Q: What does r²SCAN+rVV10 give for a N3SO2F(010) slab [Cc]?
A: The ionization potential (IP) is 8.35 eV.

Task: estimate the DFT (r2SCAN) result for an alpha-BiTaO4(010) slab.
Answer: ionization potential (IP) 5.59 eV

Task: estimate the r²SCAN+rVV10 result for AlIrBr2Cl4 [C2/c].
Answer: crystal density 4.57 g cm⁻³ and cohesive energy (E_coh) 3.62 eV atom⁻¹

Task: estimate the DFT (r2SCAN) result for CuVMoS4 [P21/c].
Answer: magnetization M 0.00 μB per atom

Q: What does DFT (r2SCAN) give for a La8Rh7(0001) slab [P-3m1]?
A: The surface energy is 0.98 J m-2.

Task: estimate the hybrid DFT (HSE06) result for Si2AsPCl2 [P3].
Answer: calculated energy band gap 3.46 eV

Task: estimate the DFT (r2SCAN) result for a neutral O vacancy in Cu4TaW3O16 [P1].
Answer: net magnetic moment of the vacancy supercell relative to the pristine supercell -2.2 Bohr magnetons

Q: What does DFT (r2SCAN) give for Al2SiO2N2 [P4_122]?
A: The crystal density is 3.83 g cm⁻³, the formation energy with respect to competing phases is 182 meV/atom and the cohesive energy (E_coh) is 6.00 eV atom⁻¹.
As measured, Al2SiO2N2 (β, P63/m) has a density of 3.045 g/cm³ (calculated from lattice parameters).

Q: What does r²SCAN+rVV10 give for CaNb2Se4 [Pbcm]?
A: The G-modulus is 39 GPa and the tensile modulus is 100 GPa.

Q: What does DFT (r2SCAN) give for Bi2O3 [P23]?
A: The bulk modulus K is 43 GPa.
Experimentally, Bi2O3 (alpha, monoclinic, P21/c) has a bulk modulus of 85.4 GPa (powder, 300 K, high-pressure synchrotron XRD).

Q: What does DFT (r2SCAN) give for a Sb2SiO5(010) slab [P2_1] (remark: perhaps lowered by a distortion)?
A: The surface energy is 0.14 J m-2.

Q: What does r²SCAN+rVV10 give for Mn3SnBi [Pnma]?
A: The calculated energy band gap is 0.00 eV.

Q: What does DFT (r2SCAN) give for SrCu2SiSe4 [I-42m] (face: (0 0 1))?
A: The weighted surface energy of the Wulff shape is 0.33 J m-2, the Wulff shape flatness is 1.36, the elongation of the equilibrium crystal shape is 1 and the formation energy E_f of 5 nm NPs is -0.771 eV atom⁻¹.

Q: What does DFT (r2SCAN) give for Y3ScO6 [R-3]?
A: The crystal density is 4.80 g cm⁻³, the formation energy with respect to competing phases is -5 meV/atom and the cohesive energy (E_coh) is 7.22 eV atom⁻¹.

Task: estimate the DFT (r2SCAN) result for VWMnFe3Al2 [R3m].
Answer: bulk modulus K 251 GPa

Q: What does DFT (r2SCAN) give for Zr3Bi2N2 [R-3m]?
A: The E_f is -1.19 eV atom⁻¹.